With PBEsol, we obtain for cubic W2MoTc [Fm-3m, no. 225] a magnetic moment of 0.00 μB per atom. With r2SCAN+rVV10, we obtain for the (100) surface of CdZnIn4Sn2As8 [P-4] a surface energy of 0.86 J/m². With r²SCAN, we obtain for tetragonal Pa2ReC2 [I4/mmm, no. 139] a largest atomic moment of 0.19 μB, a magnetisation of 0.09 T and a size of the spin polarisation at Fermi level of 11 %. Calculations on Mo5GeB2 [I4/mcm] with r²SCAN yield a magnetic moment of 0.00 μB per atom. Calculations on rhombohedral KBa3Bi3SnO12 [R-3m, no. 166] with r2SCAN+rVV10 yield a width of the clear window above the lowest plasmon of 0.56 eV, a width of the hyperbolic range of photon energy of 0.00 eV, a chroma C* of 9, a lightness L* of 37, a redness a* of -6 and a yellowness b* of -7. Calculations on monoclinic PSe [P21/c, no. 14] with a photodiode's simulation (drift-diffusion, with HSE06's gap and AMSET on r2SCAN's bands) (remark: for evenly absorbed light, since the calculation absorbs none) yield a photodiode bandwidth of 7.83 GHz and a saturation current density of 2166.7 A/cm². Calculations on hexagonal LaCuAs [P63/mmc, no. 194] with r2SCAN+rVV10 yield a magnetic moment of 0.00 μB per atom. Calculations on Sc2SnN [P63/mmc] with r²SCAN yield a phonon-limited resistivity at 300 K along the best direction in r2SCAN of 12.78 μΩ cm, a ratio of the highest to the lowest resistivity by direction in r2SCAN of 4.54, a phonon-limited resistivity at 77 K by Ziman's formula in r2SCAN of 1.80 μΩ cm, a rise of the phonon-limited resistivity with temperature at 300 K in r2SCAN of 0.412 % per K, a Drude lifetime of the electrons at 300 K in r2SCAN of 17.8 fs and a plasma energy in r2SCAN of 3.99 eV. Calculations on tetragonal Ta5NbRe4 [P4/mmm, no. 123] with r²SCAN yield a volume of 16.5 Å³ per atom. Calculations on orthorhombic PbBi4Ta2O11Te [Ima2, no. 46] with r²SCAN yield a magnetic moment of 0.00 μB per atom. Calculations on monoclinic ZnMoO4 [C2/m, no. 12] with r²SCAN yield a volume of 13.4 Å³ per atom. In experiments on ZnMoO4 (P-1), the volume is 14.27 Å³/atom (diffraction). Calculations on MoB2S4 [P3m1] with r2SCAN+rVV10 yield a shear modulus of 43 GPa and a Young's modulus of 104 GPa. With r2SCAN+rVV10, we obtain for tetragonal LaIn14As [P4/mmm, no. 123] a volume of 26.2 Å³ per atom. Calculations on BaAgInTe2 [R3m] with at 0 K, r2SCAN yield a largest clamped Pockels coefficient r of 2.52 pm/V, a largest clamped n³r of 60.9 pm/V and a largest clamped n³r over the permittivity along the field of 4.03 pm/V. Calculations on hexagonal Ba3O [P63/mcm, no. 193] with r2SCAN+rVV10 yield a plasma frequency along a of 1.99 eV, a plasma frequency along b of 1.99 eV, a plasma frequency along c of 2.59 eV and a highest plasma frequency of any direction of 2.59 eV. Calculations on monoclinic MgInAlO4 [P2/m, no. 10] with r²SCAN yield a formation energy of -2.70 eV per atom.